1. GaAl2As3 (space group Cmc21): HSE computed lowest direct bandgap 2.14 eV, computed band gap including spin-orbit coupling 1.90 eV, D_calc 4.20 g/cm^3, E_hull (compound itself excluded from the hull) 10 meV/atom
2. Zn2MgN2 (space group I-4m2): HSE computed lowest direct bandgap 2.56 eV, D_calc 3.90 g/cm^3, E_hull (compound itself excluded from the hull) 19 meV/atom
3. TlCs3I4 (space group Im-3m): HSE computed lowest direct bandgap 3.78 eV, computed band gap including spin-orbit coupling 2.85 eV
4. Ca2BO3Cl (space group P21/c): HSE computed lowest direct bandgap 6.47 eV
5. SrCuO2 (space group Cmcm): r²SCANh computed lowest direct bandgap 2.69 eV, computed band gap including spin-orbit coupling 2.66 eV, D_calc 5.37 g/cm^3, E_hull (compound itself excluded from the hull) -12 meV/atom [measured: optical gap = 1.42 eV (roughly, for light polarised along the Cu–O chains, at 300 K, by optical absorption and photoreflectance, on a single crystal), band gap = 1.42 eV (single crystal, 300 K, polarized absorption), density = 5.32 g/cm³ (single crystal, X-ray density)]
6. Cu2B2Se3S (space group C2): HSE computed lowest direct bandgap 2.36 eV, D_calc 5.34 g/cm^3, E_hull (compound itself excluded from the hull) 6 meV/atom
7. BeAg2GeTe4 (space group I-4): HSE computed lowest direct bandgap 1.20 eV
8. SnCu2SiSe4 (space group P3121): r²SCANh computed lowest direct bandgap 2.11 eV, computed band gap including spin-orbit coupling 1.68 eV, D_calc 5.19 g/cm^3, E_hull (compound itself excluded from the hull) 44 meV/atom
9. Ti8Be6Pb2Sr7O31 (space group C2): HSE computed lowest direct bandgap 3.44 eV, computed band gap including spin-orbit coupling 3.25 eV
10. AlAuTe2 (space group I-42d): HSE computed lowest direct bandgap 1.14 eV
11. CuAsS (space group Imm2): HSE computed lowest direct bandgap 0.83 eV
12. PtGeS (space group Pca21): r²SCAN+rVV10 computed lowest direct bandgap 1.65 eV